Relaxed structures from a DFT study of interstitial Co in AlF3 (R-3c)

They can include metastable forms and reference structures, such as a clean host or a free molecule. Learned potentials proposed many of the starting structures, and made any amorphous part.

A periodic cell (16 Al, 1 Co and 48 F atoms, net moment 1 μB), relaxed in DD-RSH-CAM with forces of up to 0.15 eV/Å left:
65
Lattice="-4.884 -8.4593 0 -9.768 0 0 -4.884 -2.8198 -8.323" pbc="T T T"
Al -12.211 -7.034 -8.293
F -14.349 -9.84 -7.298
F -9.484 -9.816 -7.334
F -16.001 -7.974 -7.293
F -11.124 -7.969 -7.282
F -8.675 -7.476 -7.289
F -11.917 -5.592 -7.337
F -7.001 -5.61 -7.339
F -13.526 -3.686 -7.292
F -8.667 -3.749 -7.303
F -11.087 -3.251 -7.253
F -6.213 -3.246 -7.251
F -13.569 -7.457 -7.247
Al -14.65 -8.449 -6.25
Al -9.764 -8.443 -6.263
Al -7.313 -4.223 -6.293
Al -12.164 -4.206 -6.239
F -10.099 -7.046 -5.267
F -13.288 -5.169 -5.274
F -8.431 -5.202 -5.334
F -15.727 -9.412 -5.232
F -10.841 -9.424 -5.225
F -13.283 -8.917 -5.211
F -8.402 -8.92 -5.247
F -14.921 -7.051 -5.196
F -10.844 -4.747 -5.2
F -5.983 -4.716 -5.188
F -12.469 -2.822 -5.166
F -7.609 -2.836 -5.181
Al -12.202 -9.838 -4.173
Al -7.333 -9.829 -4.179
Al -14.568 -5.639 -4.19
Al -9.706 -5.76 -4.112
F -6.986 -8.41 -3.19
F -13.468 -6.569 -3.187
F -4.551 -4.186 -3.17
F -9.584 -4.061 -3.22
F -11.868 -8.446 -3.136
F -9.028 -7.176 -3.132
F -11.118 -6.025 -3.074
Co -7.563 -4.636 -3.133
F -6.269 -2.397 -3.132
F -11.167 -2.258 -3.074
F -8.677 -1.803 -3.094
F -3.824 -1.811 -3.127
F -6.054 -6.099 -3.045
Al -7.462 -7.054 -2.151
Al -12.173 -7.035 -2.083
Al -4.862 -2.797 -2.09
Al -9.811 -2.747 -2.073
F -13.303 -7.98 -1.096
F -6.015 -7.536 -1.066
F -10.856 -3.759 -1.067
F -5.979 -3.779 -1.084
F -8.419 -3.311 -1.077
F -3.523 -3.272 -1.054
F -8.379 -8.04 -0.996
F -10.85 -7.506 -1.017
F -12.498 -5.637 -1.03
F -10.042 -1.404 -0.988
F -5.183 -1.412 -1.038
F -7.615 -5.675 -0.925
Al -9.757 -8.448 0
Al -4.888 -8.407 -0.024
Al -12.203 -4.223 -0.013

A periodic cell (16 Al, 1 Co and 48 F atoms, charge -1, net moment 2 μB), relaxed in DD-RSH-CAM with forces of up to 0.15 eV/Å left:
65
Lattice="-4.884 -8.4593 0 -9.768 0 0 -4.884 -2.8198 -8.323" pbc="T T T"
Al -16.918 -7.007 -8.269
Al -19.308 -11.217 -8.231
F -9.892 -9.534 -7.542
F -11.838 -5.477 -7.473
F -13.543 -7.351 -7.352
F -8.5 -3.754 -7.372
F -17.788 -10.673 -7.321
F -14.157 -9.869 -7.346
Co -16.646 -9.106 -7.317
F -8.729 -7.351 -7.268
F -6.882 -5.552 -7.296
F -13.739 -4.177 -7.223
F -10.868 -3.321 -7.203
F -6.11 -3.174 -7.227
F -11.202 -7.684 -7.069
Al -14.65 -8.326 -6.372
Al -9.797 -8.346 -6.27
Al -12.201 -4.176 -6.318
Al -7.196 -4.165 -6.258
F -8.401 -9.038 -5.351
F -13.266 -8.85 -5.27
F -10.811 -4.791 -5.29
F -15.674 -9.474 -5.193
F -10.812 -9.379 -5.24
F -14.897 -7 -5.197
F -13.173 -5.207 -5.194
F -8.325 -5.112 -5.246
F -5.881 -4.618 -5.164
F -7.567 -2.775 -5.215
F -12.384 -2.912 -5.068
F -9.869 -7.077 -5.04
Al -17.055 -9.846 -4.179
Al -12.173 -9.807 -4.212
Al -14.553 -5.602 -4.184
Al -9.686 -5.555 -4.178
F -7.108 -8.326 -3.294
F -9.507 -4.058 -3.266
F -11.799 -8.404 -3.205
F -13.47 -6.574 -3.206
F -8.631 -1.766 -3.15
F -11.016 -6.049 -3.092
F -6.116 -6.035 -3.091
F -4.485 -4.187 -3.144
F -6.182 -2.316 -3.139
F -3.769 -1.812 -3.138
F -8.561 -6.337 -3.043
F -11.104 -2.19 -3.033
Al -12.145 -7.029 -2.145
Al -7.209 -7.01 -2.091
Al -4.792 -2.804 -2.087
Al -9.705 -2.725 -2.099
F -13.272 -8.039 -1.263
F -8.366 -7.979 -1.162
F -5.901 -7.671 -1.169
F -8.294 -3.324 -1.206
F -12.52 -5.649 -1.122
F -5.855 -3.777 -1.068
F -10.764 -3.739 -1.118
F -10.825 -7.541 -1.018
F -3.407 -3.252 -1.042
F -9.913 -1.406 -0.99
F -5.087 -1.403 -1.047
F -7.407 -5.668 -0.924
Al -9.624 -8.456 -0.024
Al -7.26 -4.142 -0.034

A periodic cell (16 Al, 1 Co and 48 F atoms, charge -2, net moment 1 μB), relaxed in DD-RSH-CAM:
65
Lattice="-4.884 -8.4593 0 -9.768 0 0 -4.884 -2.8198 -8.323" pbc="T T T"
Al -17.041 -7.07 -8.285
Al -19.3 -11.193 -8.229
F -9.9 -9.497 -7.557
F -11.813 -5.473 -7.469
F -13.905 -9.951 -7.368
F -13.561 -7.318 -7.36
F -8.513 -3.83 -7.407
F -17.833 -10.659 -7.326
Co -16.627 -9.118 -7.276
F -6.87 -5.583 -7.289
F -8.988 -7.075 -7.22
F -13.719 -4.182 -7.212
F -10.883 -3.27 -7.203
F -6.106 -3.178 -7.243
F -11.281 -7.722 -7.003
Al -14.622 -8.39 -6.36
Al -9.772 -8.309 -6.284
Al -12.186 -4.176 -6.312
Al -7.194 -4.192 -6.289
F -8.334 -9.01 -5.37
F -13.203 -8.833 -5.252
F -10.782 -4.795 -5.314
F -10.765 -9.39 -5.217
F -14.904 -6.977 -5.232
F -13.149 -5.193 -5.182
F -8.311 -5.113 -5.228
F -5.874 -4.616 -5.175
F -7.555 -2.782 -5.242
F -12.359 -2.904 -5.075
F -9.857 -7.108 -4.983
F -15.531 -9.555 -4.911
Al -17.032 -9.85 -4.15
Al -12.161 -9.822 -4.212
Al -14.547 -5.622 -4.202
Al -9.673 -5.559 -4.182
F -7.13 -8.318 -3.277
F -13.473 -6.693 -3.328
F -9.543 -4.062 -3.261
F -11.774 -8.446 -3.164
F -4.5 -4.201 -3.15
F -3.811 -1.803 -3.178
F -10.995 -6.087 -3.146
F -6.102 -6.049 -3.087
F -6.208 -2.363 -3.141
F -8.639 -1.799 -3.15
F -8.541 -6.301 -3.029
F -11.195 -2.231 -2.905
Al -12.156 -7.008 -2.18
Al -7.208 -7.007 -2.086
Al -4.809 -2.801 -2.094
Al -9.73 -2.744 -2.065
F -12.612 -5.519 -1.478
F -13.277 -7.992 -1.265
F -8.377 -8.007 -1.209
F -5.908 -7.675 -1.163
F -8.288 -3.334 -1.2
F -5.865 -3.779 -1.059
F -10.749 -3.747 -1.057
F -3.431 -3.18 -1.064
F -5.131 -1.373 -1.073
F -10.829 -7.478 -1.004
F -9.872 -1.392 -0.982
F -7.399 -5.678 -0.914
Al -9.615 -8.432 -0.025
Al -7.264 -4.154 -0.005

A periodic cell (16 Al, 1 Co and 48 F atoms, charge -3, net moment 2 μB), relaxed in DD-RSH-CAM:
65
Lattice="-4.884 -8.4593 0 -9.768 0 0 -4.884 -2.8198 -8.323" pbc="T T T"
F -12.249 -9.675 -7.582
F -14.57 -9.819 -7.391
F -9.53 -9.785 -7.361
F -8.632 -7.457 -7.377
F -7.009 -5.558 -7.418
F -12.001 -5.545 -7.434
F -6.253 -3.306 -7.372
F -11.259 -3.213 -7.432
F -16.021 -7.907 -7.349
F -11.01 -7.66 -7.268
F -13.623 -7.393 -7.337
F -13.618 -3.707 -7.306
F -8.774 -3.753 -7.218
Al -14.651 -8.397 -6.333
Al -9.756 -8.363 -6.308
Al -12.167 -4.212 -6.289
Al -7.311 -4.201 -6.267
F -8.373 -8.958 -5.394
F -10.816 -4.574 -5.42
F -5.772 -4.524 -5.378
F -15.695 -9.403 -5.336
F -10.875 -9.313 -5.292
F -13.299 -8.862 -5.316
F -14.914 -6.994 -5.29
F -13.223 -5.189 -5.259
F -12.507 -2.771 -5.295
F -9.854 -7.042 -5.187
F -8.097 -5.211 -5.224
F -7.572 -2.761 -5.239
Al -17.058 -9.815 -4.253
Al -12.224 -9.789 -4.258
Al -14.615 -5.556 -4.269
Al -9.421 -6.809 -3.459
F -6.999 -8.47 -3.336
F -6.157 -5.888 -3.312
F -12.12 -8.405 -3.188
F -9.774 -8.396 -3.168
F -13.567 -6.491 -3.156
F -4.527 -4.139 -3.215
F -11.13 -2.344 -3.208
F -6.252 -2.278 -3.201
F -3.73 -1.938 -3.226
F -8.735 -1.685 -3.228
F -11.11 -6.194 -3.126
F -9.332 -3.964 -3.127
Co -7.922 -5.255 -2.571
Al -9.766 -2.677 -2.162
Al -4.845 -2.738 -2.188
Al -12.249 -7.018 -2.122
F -10.911 -7.527 -1.076
F -5.899 -7.452 -1.109
F -12.474 -5.58 -1.098
F -10.813 -3.7 -1.104
F -5.89 -3.643 -1.142
F -3.479 -3.213 -1.127
F -8.397 -2.951 -1.068
F -5.182 -1.417 -1.061
F -10.121 -1.299 -1.124
F -13.301 -7.944 -1.048
F -8.419 -8.179 -0.94
Al -7.478 -6.696 -0.935
Al -7.346 -4.17 -0.164
Al -12.181 -4.147 -0.084
Al -4.909 -8.41 -0.027
Al -4.951 -0.033 -0.004

A periodic cell (16 Al, 1 Co and 48 F atoms, charge +3), relaxed in DD-RSH-CAM with forces of up to 0.14 eV/Å left:
65
Lattice="-4.884 -8.4593 0 -9.768 0 0 -4.884 -2.8198 -8.323" pbc="T T T"
Al -9.698 -11.158 -8.296
Al -17.021 -7.171 -8.296
Al -12.207 -7.05 -8.252
Al -7.326 -4.228 -8.277
Al -9.903 -2.821 -8.297
F -6.823 -5.65 -7.461
F -8.807 -3.956 -7.458
F -6.345 -3.085 -7.46
F -14.306 -9.933 -7.28
F -9.408 -9.803 -7.292
F -15.992 -8.098 -7.292
F -8.663 -7.425 -7.282
F -13.655 -3.791 -7.282
F -11.223 -3.249 -7.295
F -11.124 -8.014 -7.249
F -13.586 -7.506 -7.25
F -11.915 -5.629 -7.248
Al -14.649 -8.461 -6.221
Al -9.764 -8.459 -6.221
Al -12.208 -4.228 -6.222
F -10.87 -9.494 -5.171
F -15.712 -9.414 -5.193
F -8.405 -8.902 -5.194
F -13.306 -8.841 -5.156
F -10.105 -7.105 -5.157
F -14.992 -6.983 -5.172
F -13.209 -5.2 -5.155
F -10.759 -4.669 -5.171
F -12.502 -2.829 -5.196
F -8.272 -5.374 -4.982
F -5.857 -4.478 -4.982
F -7.839 -2.836 -4.982
Al -17.091 -9.869 -4.191
Al -12.274 -9.769 -4.15
Al -9.819 -5.747 -4.151
Al -14.529 -5.632 -4.15
Co -7.323 -4.231 -4.041
F -6.511 -5.745 -3.165
F -9.042 -4.175 -3.164
F -6.418 -2.77 -3.163
F -11.82 -8.468 -3.085
F -7.019 -8.41 -3.146
F -13.63 -6.677 -3.086
F -11.174 -6.005 -3.087
F -11.097 -2.403 -3.145
F -3.856 -1.877 -3.147
F -8.807 -6.673 -2.943
F -4.465 -4.293 -2.941
F -8.699 -1.723 -2.942
Al -7.329 -7.061 -2.052
Al -12.207 -7.05 -2.07
Al -9.773 -2.809 -2.052
Al -4.867 -2.818 -2.051
F -5.837 -7.424 -1.173
F -10.833 -3.919 -1.172
F -5.3 -1.344 -1.173
F -12.598 -5.634 -1.051
F -13.237 -8.095 -1.049
F -10.786 -7.418 -1.05
F -7.627 -5.691 -0.974
F -5.904 -3.759 -0.972
F -8.439 -3.234 -0.973
F -8.124 -8.377 -0.948
F -3.327 -2.847 -0.946
F -10.519 -1.463 -0.944

A periodic cell (16 Al, 1 Co and 48 F atoms, charge +3, net moment 4 μB), relaxed in DD-RSH-CAM:
65
Lattice="-4.884 -8.4593 0 -9.768 0 0 -4.884 -2.8198 -8.323" pbc="T T T"
Al -9.699 -11.162 -8.28
Al -17.023 -7.167 -8.28
Al -12.207 -7.049 -8.269
Al -7.325 -4.229 -8.3
Al -9.899 -2.821 -8.28
F -6.834 -5.644 -7.453
F -8.795 -3.948 -7.452
F -6.344 -3.098 -7.453
F -14.292 -9.932 -7.268
F -9.408 -9.806 -7.28
F -15.995 -8.097 -7.28
F -11.121 -8.012 -7.266
F -13.586 -7.51 -7.268
F -8.67 -7.414 -7.269
F -11.918 -5.627 -7.266
F -13.662 -3.804 -7.269
F -11.221 -3.247 -7.282
Al -14.641 -8.458 -6.221
Al -9.771 -8.453 -6.221
Al -12.21 -4.237 -6.221
F -10.87 -9.476 -5.172
F -15.702 -9.425 -5.197
F -8.401 -8.888 -5.199
F -14.977 -6.992 -5.174
F -10.773 -4.677 -5.173
F -12.517 -2.833 -5.2
F -13.295 -8.784 -5.141
F -10.16 -7.124 -5.141
F -13.165 -5.238 -5.139
F -8.354 -5.421 -5.01
F -5.775 -4.526 -5.01
F -7.84 -2.74 -5.011
Al -17.091 -9.869 -4.202
Al -12.271 -9.717 -4.137
Al -9.865 -5.77 -4.137
Al -14.485 -5.66 -4.136
Co -7.323 -4.229 -4.123
F -7.008 -8.42 -3.153
F -6.451 -5.814 -3.178
F -9.132 -4.193 -3.177
F -6.388 -2.683 -3.177
F -11.111 -2.409 -3.153
F -3.854 -1.862 -3.154
F -11.805 -8.451 -3.054
F -13.622 -6.698 -3.054
F -11.196 -6 -3.055
F -8.801 -6.678 -2.946
F -4.464 -4.286 -2.944
F -8.706 -1.725 -2.946
Al -7.309 -7.069 -2.064
Al -9.79 -2.822 -2.064
Al -4.871 -2.797 -2.064
Al -12.207 -7.05 -2.028
F -5.826 -7.437 -1.164
F -10.849 -3.922 -1.163
F -5.295 -1.329 -1.165
F -8.111 -8.381 -0.954
F -13.227 -8.108 -1.019
F -10.78 -7.403 -1.02
F -7.608 -5.691 -0.997
F -12.614 -5.636 -1.021
F -5.913 -3.744 -0.995
F -8.447 -3.251 -0.996
F -3.332 -2.834 -0.953
F -10.527 -1.471 -0.952

A periodic cell (16 Al, 1 Co and 48 F atoms, net moment 3 μB), relaxed in DD-RSH-CAM:
65
Lattice="-4.884 -8.4593 0 -9.768 0 0 -4.884 -2.8198 -8.323" pbc="T T T"
Al -12.218 -7.062 -8.297
F -14.393 -9.876 -7.304
F -9.493 -9.892 -7.29
F -16.023 -8.005 -7.291
F -11.127 -8.006 -7.287
F -13.574 -7.529 -7.269
F -8.689 -7.544 -7.302
F -11.937 -5.651 -7.272
F -7.085 -5.655 -7.309
F -13.58 -3.781 -7.297
F -8.704 -3.769 -7.305
F -11.148 -3.282 -7.291
F -6.253 -3.31 -7.337
Al -14.667 -8.475 -6.256
Al -9.766 -8.478 -6.262
Al -12.221 -4.235 -6.256
Al -7.336 -4.235 -6.298
F -8.452 -5.173 -5.26
F -5.938 -4.745 -5.312
F -7.582 -2.769 -5.319
F -15.748 -9.418 -5.219
F -10.869 -9.38 -5.239
F -13.316 -8.932 -5.218
F -8.419 -8.944 -5.207
F -14.925 -7.068 -5.221
F -10.045 -7.063 -5.237
F -13.286 -5.19 -5.216
F -10.867 -4.711 -5.227
F -12.499 -2.833 -5.211
Al -12.218 -9.854 -4.196
Al -14.64 -5.657 -4.195
Al -9.808 -5.678 -4.192
Al -12.212 -1.426 -4.173
F -12.004 -8.444 -3.155
F -11.156 -6.164 -3.167
F -7.067 -8.492 -3.12
F -13.575 -6.569 -3.128
F -8.714 -6.63 -3.134
F -6.202 -6.244 -3.144
F -9.677 -4.283 -3.095
Co -7.343 -4.272 -3.146
F -4.608 -4.228 -3.15
F -11.122 -2.349 -3.134
F -6.12 -2.149 -3.141
F -8.695 -1.895 -3.143
F -3.753 -1.899 -3.099
Al -12.228 -7.062 -2.095
Al -7.345 -7.1 -2.072
Al -9.793 -2.821 -2.075
Al -4.867 -2.813 -2.077
F -10.863 -7.54 -1.068
F -12.475 -5.652 -1.057
F -3.529 -3.314 -1.052
F -10.05 -1.401 -1.069
F -13.301 -7.996 -1.047
F -8.426 -8.026 -1.047
F -5.977 -7.534 -1.042
F -7.606 -5.698 -0.98
F -10.873 -3.748 -1.025
F -5.951 -3.742 -0.986
F -8.471 -3.283 -0.958
F -5.151 -1.427 -1.016
Al -12.22 -4.25 -0.011
Al -9.769 -0.011 -0.015
Al -4.906 -0.008 -0.008

A periodic cell (16 Al, 1 Co and 48 F atoms, charge +4, net moment 1 μB), relaxed in DD-RSH-CAM with forces of up to 0.13 eV/Å left:
65
Lattice="-4.884 -8.4593 0 -9.768 0 0 -4.884 -2.8198 -8.323" pbc="T T T"
Al -17.024 -7.17 -8.29
Al -12.219 -7.045 -8.277
Al -7.366 -4.214 -8.309
Al -9.928 -2.809 -8.261
Al -9.73 -11.131 -8.233
F -6.83 -5.63 -7.475
F -8.813 -3.938 -7.422
F -6.377 -3.091 -7.448
F -14.302 -9.924 -7.271
F -9.402 -9.78 -7.264
F -15.985 -8.064 -7.275
F -11.118 -7.982 -7.27
F -13.582 -7.503 -7.261
F -8.672 -7.379 -7.266
F -11.955 -5.596 -7.298
F -11.246 -3.225 -7.265
F -13.709 -3.796 -7.226
Al -14.636 -8.451 -6.217
Al -9.776 -8.428 -6.223
Al -12.231 -4.222 -6.233
F -7.899 -5.89 -5.326
F -15.72 -9.393 -5.199
F -10.872 -9.44 -5.174
F -8.409 -8.856 -5.19
F -14.959 -6.95 -5.164
F -10.716 -4.692 -5.183
F -12.516 -2.834 -5.186
F -13.307 -8.853 -5.143
F -10.127 -7.07 -5.141
F -13.106 -5.241 -5.106
F -5.726 -4.44 -4.962
F -7.743 -2.855 -4.989
Al -17.099 -9.855 -4.21
Al -12.249 -9.735 -4.131
Al -14.431 -5.641 -4.121
Al -10.009 -5.784 -4.039
Co -7.196 -4.211 -4.018
F -8.964 -4.367 -3.444
F -6.518 -5.74 -3.201
F -6.342 -2.596 -3.152
F -11.099 -2.411 -3.169
F -11.85 -8.44 -3.051
F -7.001 -8.396 -3.147
F -3.839 -1.842 -3.141
F -13.678 -6.708 -3.007
F -8.811 -6.7 -3.038
F -11.299 -5.974 -2.987
F -8.707 -1.794 -2.979
F -4.459 -4.275 -2.922
Al -12.275 -7.085 -1.974
Al -7.338 -7.087 -2.036
Al -4.861 -2.768 -2.045
Al -9.842 -2.716 -2.005
F -10.868 -3.918 -1.208
F -5.85 -7.415 -1.14
F -8.486 -3.302 -1.067
F -5.297 -1.315 -1.137
F -8.126 -8.378 -0.955
F -13.27 -8.156 -0.993
F -10.813 -7.405 -1.013
F -12.651 -5.66 -0.975
F -7.652 -5.698 -1.012
F -5.946 -3.736 -1.018
F -3.339 -2.8 -0.952
F -10.568 -1.448 -0.953

A periodic cell (16 Al, 1 Co and 48 F atoms, charge +4, net moment 5 μB), relaxed in DD-RSH-CAM:
65
Lattice="-4.884 -8.4593 0 -9.768 0 0 -4.884 -2.8198 -8.323" pbc="T T T"
Al -17.028 -7.16 -8.288
Al -12.221 -7.054 -8.282
Al -7.364 -4.196 -8.301
Al -9.933 -2.814 -8.254
Al -9.729 -11.132 -8.221
F -6.843 -5.619 -7.465
F -8.817 -3.943 -7.42
F -6.376 -3.084 -7.429
F -14.305 -9.925 -7.265
F -9.397 -9.779 -7.257
F -16.002 -8.07 -7.28
F -11.121 -7.987 -7.27
F -13.598 -7.502 -7.284
F -8.675 -7.372 -7.266
F -11.964 -5.609 -7.297
F -11.251 -3.238 -7.261
F -13.711 -3.802 -7.221
Al -14.651 -8.449 -6.229
Al -9.77 -8.424 -6.224
Al -12.236 -4.237 -6.222
F -7.856 -5.88 -5.269
F -15.713 -9.411 -5.202
F -10.868 -9.411 -5.162
F -8.402 -8.858 -5.192
F -10.113 -7.058 -5.156
F -14.98 -6.97 -5.172
F -10.736 -4.702 -5.174
F -12.52 -2.844 -5.18
F -13.311 -8.768 -5.145
F -13.123 -5.26 -5.102
F -5.738 -4.498 -5.005
F -7.775 -2.737 -5.033
Al -17.098 -9.862 -4.211
Al -12.276 -9.685 -4.157
Al -14.451 -5.676 -4.114
Co -7.185 -4.142 -4.05
Al -10.004 -5.795 -4.04
F -8.95 -4.394 -3.48
F -6.458 -5.808 -3.189
F -6.362 -2.626 -3.166
F -11.098 -2.417 -3.162
F -6.992 -8.42 -3.141
F -3.846 -1.849 -3.144
F -11.846 -8.442 -3.034
F -13.669 -6.725 -3.002
F -8.797 -6.703 -3.045
F -11.287 -5.983 -2.98
F -8.716 -1.78 -2.978
F -4.476 -4.28 -2.937
Al -7.311 -7.082 -2.052
Al -12.271 -7.084 -1.962
Al -4.852 -2.777 -2.039
Al -9.846 -2.699 -1.992
F -10.865 -3.907 -1.195
F -5.838 -7.42 -1.131
F -8.48 -3.305 -1.087
F -5.299 -1.32 -1.14
F -13.262 -8.157 -0.977
F -10.811 -7.404 -1.002
F -7.641 -5.699 -1.02
F -12.655 -5.649 -0.979
F -5.939 -3.738 -1.017
F -3.338 -2.807 -0.95
F -8.121 -8.385 -0.949
F -10.563 -1.436 -0.939

A periodic cell (16 Al, 1 Co and 48 F atoms, charge +4, net moment 3 μB), relaxed in DD-RSH-CAM with forces of up to 0.23 eV/Å left:
65
Lattice="-4.884 -8.4593 0 -9.768 0 0 -4.884 -2.8198 -8.323" pbc="T T T"
Al -9.692 -11.147 -8.258
Al -12.212 -7.038 -8.27
Al -7.31 -4.229 -8.309
Al -9.911 -2.821 -8.298
Al -16.993 -7.17 -8.227
F -8.814 -3.982 -7.498
F -6.83 -5.638 -7.438
F -6.352 -3.1 -7.43
F -15.992 -8.127 -7.25
F -11.105 -7.99 -7.271
F -13.579 -7.522 -7.266
F -11.91 -5.618 -7.282
F -13.667 -3.805 -7.264
F -11.222 -3.244 -7.296
F -14.274 -9.962 -7.245
F -9.424 -9.8 -7.249
F -8.659 -7.385 -7.239
Al -14.63 -8.477 -6.217
Al -9.76 -8.428 -6.222
Al -12.205 -4.229 -6.235
F -7.926 -2.829 -5.478
F -15.686 -9.441 -5.181
F -8.412 -8.887 -5.19
F -14.934 -7.023 -5.162
F -10.751 -4.665 -5.183
F -12.513 -2.833 -5.206
F -10.912 -9.505 -5.145
F -13.277 -8.844 -5.138
F -10.169 -7.129 -5.114
F -13.136 -5.242 -5.145
F -8.342 -5.376 -4.994
F -5.8 -4.585 -5.001
Al -17.095 -9.873 -4.209
Al -14.441 -5.679 -4.154
Al -9.889 -5.762 -4.126
Al -12.235 -9.591 -4.029
Co -7.281 -4.392 -3.973
F -6.583 -2.73 -3.358
F -9.131 -4.18 -3.174
F -3.883 -1.87 -3.175
F -7.025 -8.438 -3.138
F -6.415 -5.88 -3.132
F -11.126 -2.421 -3.14
F -8.719 -1.744 -3.055
F -11.75 -8.384 -2.975
F -13.596 -6.685 -3.039
F -8.785 -6.646 -2.955
F -11.199 -5.946 -3.022
F -4.501 -4.265 -2.968
Al -9.814 -2.826 -2.051
Al -7.314 -7.101 -2.032
Al -12.206 -6.98 -1.969
Al -4.778 -2.803 -2.012
F -5.309 -1.317 -1.214
F -5.831 -7.45 -1.138
F -10.841 -3.932 -1.129
F -5.942 -3.711 -1.062
F -13.218 -8.077 -0.994
F -10.771 -7.345 -0.984
F -7.603 -5.677 -1.008
F -12.649 -5.589 -0.99
F -8.445 -3.223 -1.015
F -3.309 -2.812 -0.967
F -10.533 -1.472 -0.952
F -8.117 -8.378 -0.949

A periodic cell (16 Al and 48 F atoms), relaxed in DD-RSH-CAM with forces of up to 0.14 eV/Å left:
64
Lattice="-4.884 -8.4593 0 -9.768 0 0 -4.884 -2.8198 -8.323" pbc="T T T"
Al -14.79 -11.267 -8.293
Al -19.458 -11.168 -8.297
Al -17.036 -7.167 -8.297
Al -7.335 -4.226 -8.243
F -6.846 -5.667 -7.454
F -6.313 -3.098 -7.457
F -8.82 -3.921 -7.447
F -14.314 -9.903 -7.316
F -9.406 -9.794 -7.297
F -15.995 -8.105 -7.296
F -11.109 -7.978 -7.315
F -13.571 -7.531 -7.317
F -8.685 -7.441 -7.314
F -11.948 -5.623 -7.316
F -13.631 -3.796 -7.31
F -11.242 -3.236 -7.297
Al -14.613 -8.444 -6.209
Al -9.799 -8.425 -6.207
Al -12.219 -4.266 -6.206
F -10.865 -9.458 -5.251
F -14.977 -7.002 -5.254
F -10.788 -4.668 -5.255
F -15.71 -9.442 -5.234
F -8.386 -8.877 -5.234
F -12.54 -2.818 -5.231
F -13.284 -8.764 -5.147
F -10.181 -7.111 -5.144
F -8.331 -5.534 -5.083
F -13.162 -5.257 -5.145
F -5.675 -4.441 -5.09
F -7.951 -2.69 -5.101
Al -17.095 -9.865 -4.217
Al -9.701 -5.669 -4.19
Al -4.881 -5.559 -4.193
Al -7.398 -1.445 -4.196
F -6.969 -8.467 -3.165
F -11.183 -2.411 -3.163
F -3.832 -1.793 -3.162
F -11.886 -8.474 -3.13
F -13.609 -6.614 -3.129
F -11.136 -6.051 -3.132
F -6.24 -6.035 -3.136
F -9.439 -4.252 -3.131
F -6.302 -2.382 -3.139
F -8.759 -6.728 -2.919
F -4.441 -4.215 -2.923
F -8.776 -1.73 -2.928
Al -12.209 -7.047 -2.167
Al -7.234 -7.037 -2.152
Al -4.938 -2.743 -2.154
Al -9.808 -2.888 -2.145
F -13.231 -8.072 -1.056
F -5.817 -7.471 -1.144
F -10.808 -7.422 -1.057
F -12.586 -5.648 -1.056
F -10.884 -3.911 -1.137
F -5.275 -1.303 -1.139
F -7.561 -5.702 -1.013
F -5.929 -3.696 -1.016
F -8.478 -3.278 -1.016
F -10.525 -1.504 -0.951
F -8.074 -8.395 -0.944
F -3.349 -2.803 -0.943
Al -7.325 -4.225 -0.016

A periodic cell (16 Al, 1 Co and 48 F atoms, charge +4, net moment 5 μB), relaxed in HSE06 with forces of up to 0.11 eV/Å left:
65
Lattice="-4.884 -8.4593 0 -9.768 0 0 -4.884 -2.8198 -8.323" pbc="T T T"
Al -17.046 -7.174 -8.258
Al -12.217 -7.056 -8.286
Al -9.907 -2.798 -8.259
Al -19.414 -11.173 -8.21
Al -7.311 -4.226 -8.239
F -6.806 -5.654 -7.369
F -8.82 -3.963 -7.391
F -6.341 -3.046 -7.382
F -14.208 -9.925 -7.254
F -16.072 -8.19 -7.256
F -11.178 -8.151 -7.331
F -13.652 -7.428 -7.305
F -8.747 -7.328 -7.257
F -11.822 -5.623 -7.289
F -11.326 -3.115 -7.321
F -9.242 -9.831 -7.202
F -13.745 -3.956 -7.248
Al -12.252 -4.211 -6.27
Al -14.649 -8.456 -6.227
Al -9.793 -8.446 -6.227
F -10.708 -4.483 -5.28
F -15.664 -9.497 -5.179
F -10.836 -9.539 -5.184
F -13.243 -8.695 -5.164
F -10.372 -7.054 -5.221
F -15.049 -6.984 -5.181
F -12.656 -2.816 -5.218
F -8.393 -8.734 -5.136
F -13.088 -5.312 -5.129
F -5.812 -4.519 -5.034
F -7.909 -2.772 -5.044
F -8.257 -5.743 -4.912
Al -7.344 -9.861 -4.211
Al -10.064 -5.675 -4.234
Al -12.274 -9.696 -4.146
Al -14.448 -5.697 -4.118
Co -7.29 -4.195 -4.083
F -8.773 -6.703 -3.253
F -9.14 -4.248 -3.251
F -6.42 -2.662 -3.172
F -11.176 -2.492 -3.154
F -11.717 -8.441 -3.054
F -6.897 -8.411 -3.116
F -6.374 -5.827 -3.119
F -3.89 -1.771 -3.131
F -13.647 -6.8 -3.034
F -11.265 -5.902 -3.043
F -4.392 -4.265 -2.99
F -8.766 -1.672 -2.985
Al -9.819 -2.799 -2.058
Al -12.208 -7.075 -1.989
Al -7.132 -7.096 -1.988
Al -4.854 -2.792 -2.045
F -10.669 -7.315 -1.071
F -5.687 -7.338 -1.066
F -7.747 -5.733 -1.072
F -10.812 -3.966 -1.128
F -8.401 -3.212 -1.061
F -5.343 -1.335 -1.12
F -8.064 -8.383 -0.953
F -13.141 -8.219 -0.968
F -12.696 -5.656 -0.998
F -5.887 -3.837 -1.03
F -3.303 -2.833 -0.936
F -10.556 -1.441 -0.945
